Computed values

## TeO3 (space group R-3c), Sn substituting for Te, 1 in 8
DFT-HSE06 results
calculated largest gap near E_F: 2.271 eV
calculated gap between the highest occupied and lowest unoccupied levels: 0.000 eV
total spin magnetic moment of the cell: 2 Bohr magnetons
largest single-site spin moment (m_max): 0.242 Bohr magnetons
expt.: undoped TeO3 (R-3c): optical gap = 3.1 eV (at an unstated temperature, by diffuse reflectance)

## KHO (space group P2_1/c), sodium at the potassium position (Na_K), 1/24 substitution
DFT-HSE06 results
remark: doubtful: the cells may differ in a second way, such as a distortion that only some of them made, so their differences needn't come from the stated change
calculated largest gap near E_F: 5.388 eV
calculated gap between the highest occupied and lowest unoccupied levels: 5.388 eV

## MgMnBi2S4Cl2 (space group C2/m)
DFT-HSE06 results
remark: not the ground state
calculated largest gap near E_F: 2.319 eV
calculated gap between the highest occupied and lowest unoccupied levels: 2.319 eV
largest single-site spin moment (m_max): 4.527 Bohr magnetons

## In3AlAs4 (space group Amm2), neutral missing indium atom (v_In) (site 2 of 2), 32 atoms/cell
AK13 results
calculated largest gap near E_F: 1.111 eV
calculated gap between the highest occupied and lowest unoccupied levels: 0.000 eV

## SnZrCl6 (space group R-3), Sb substituting for Sn, 1 in 4
BEEF-vdW results
calculated largest gap near E_F: 2.101 eV
calculated gap between the highest occupied and lowest unoccupied levels: 0.000 eV

## Ga8Te3Se5 (space group Pm)
r²SCAN+D4 results
calculated largest gap near E_F: 0.965 eV
calculated gap between the highest occupied and lowest unoccupied levels: 0.965 eV

## β-bismuth tantalate, hafnium at the tantalum position (Hf_Ta) (site 2 of 2), 1/4 substitution
DFT-HSE06 results
calculated largest gap near E_F: 2.875 eV
calculated gap between the highest occupied and lowest unoccupied levels: 0.831 eV
total spin magnetic moment of the cell: 1 Bohr magnetons
largest single-site spin moment (m_max): 0.238 Bohr magnetons
expt.: undoped BiTaO4 (P-1): band gap = 3.06 eV (powder, UV-vis diffuse reflectance)

## wurtzite cadmium telluride (space group P6_3mc), tin at the cadmium position (Sn_Cd), 1/18 substitution
DD-RSH-CAM results
calculated largest gap near E_F: 1.292 eV
calculated gap between the highest occupied and lowest unoccupied levels: 1.292 eV
expt.: CdTe (P63mc): band gap = 1.47 eV (film, UV-Vis absorption)

## SnSi5C6 (space group Cm), Ge substituting for Si (site 2 of 5), 1 in 15
HSE06@PBE results
calculated largest gap near E_F: 2.904 eV
calculated gap between the highest occupied and lowest unoccupied levels: 2.904 eV

## KAcCl4 (space group P4/mmm), lithium at the potassium position (Li_K), 1/4 substitution
BEEF-vdW results
calculated largest gap near E_F: 4.668 eV
calculated gap between the highest occupied and lowest unoccupied levels: 4.668 eV

## YCuO3 (space group Pnma), neutral missing oxygen atom (v_O) (next to 1 Cu), 40 atoms/cell
DD-RSH-CAM results
remark: doubtful: a hybrid seldom loses a moment, so this one has probably kept a false state from its start
calculated largest gap near E_F: 1.317 eV
calculated gap between the highest occupied and lowest unoccupied levels: 0.661 eV
total spin magnetic moment of the cell: 0.000 Bohr magnetons
largest single-site spin moment (m_max): 0.839 Bohr magnetons

## LaTaN2O (space group Pmc21)
PBE0 results
calculated largest gap near E_F: 2.679 eV
calculated gap between the highest occupied and lowest unoccupied levels: 2.679 eV
expt.: LaTaN2O (perovskite): optical gap = 2.0 eV (powder, from absorption onset wavelength, diffuse reflectance)

## Hg3Zn3S2Se4 (space group P3m1), antimony at the zinc position (Sb_Zn) (site 2 of 3), 1/12 substitution
DFT-HSE06 results
calculated largest gap near E_F: 0.292 eV
calculated gap between the highest occupied and lowest unoccupied levels: 0.000 eV

## W3MoS2Se6 (space group P-6m2), neutral sulfur self-interstitial (S_i), 36 atoms/cell
TPSSh results
calculated largest gap near E_F: 0.898 eV
calculated gap between the highest occupied and lowest unoccupied levels: 0.898 eV

## K2ThSnSe4 (space group P2/m), neutral hydrogen interstitial (H_i), 32 atoms/cell
r²SCANh results
calculated largest gap near E_F: 1.672 eV
largest single-site spin moment (m_max): 0.076 Bohr magnetons

## silica (SiO2) (space group P2_12_12_1), tellurium at the silicon position (Te_Si) (site 1 of 2), 1/8 substitution
DFT-HSE06 results
calculated largest gap near E_F: 5.189 eV
calculated gap between the highest occupied and lowest unoccupied levels: 5.189 eV
expt.: undoped SiO2 (phase not stated): band gap = 9.0 eV (indirect)

## Ga3AlP2As2 (space group Amm2), neutral oxygen interstitial (O_i), 32 atoms/cell
RS-DDH results
calculated largest gap near E_F: 1.919 eV
calculated gap between the highest occupied and lowest unoccupied levels: 1.919 eV

## Hf2SnSe5Te (space group Cm)
HSE06+D3(BJ) results
calculated largest gap near E_F: 0.383 eV
calculated gap between the highest occupied and lowest unoccupied levels: 0.383 eV

## MgHg3Zn2Te6 (space group P3m1)
r²SCAN+D3(BJ) results
calculated largest gap near E_F: 0.250 eV
calculated gap between the highest occupied and lowest unoccupied levels: 0.250 eV

## Ca2GeP2 (space group Cmc2_1), neutral phosphorus antisite on the germanium site (P_Ge), 30 atoms/cell
DFT-HSE06 results
calculated largest gap near E_F: 0.233 eV
calculated gap between the highest occupied and lowest unoccupied levels: 0.000 eV

## orthorhombic BeSiN2 (space group Pna21), Na substituting for Si, 1 in 8
DSH results
calculated largest gap near E_F: 3.786 eV
calculated gap between the highest occupied and lowest unoccupied levels: 1.357 eV
total spin magnetic moment of the cell: 3 Bohr magnetons
largest single-site spin moment (m_max): 0.583 Bohr magnetons

## InAsS3, neutral S vacancy (next to 1 As and 2 In) in a sheet, 20-atom cell
DFT-r2SCAN results
calculated largest gap near E_F: 1.097 eV
calculated gap between the highest occupied and lowest unoccupied levels: 1.097 eV

## ZnGa2SnN4 (space group I-4), neutral zinc antisite on the tin site (Zn_Sn), 40 atoms/cell
DFT-HSE06 results
remark: doubtful: the k-mesh, or the interpolation on it, may be too coarse
calculated largest gap near E_F: 1.753 eV
total spin magnetic moment of the cell: 0.250 Bohr magnetons
largest single-site spin moment (m_max): 0.047 Bohr magnetons

## YSc2InN4 (space group C2/m), titanium at the yttrium position (Ti_Y), 1/4 substitution
optB86b-vdW results
calculated largest gap near E_F: 0.696 eV
calculated gap between the highest occupied and lowest unoccupied levels: 0.000 eV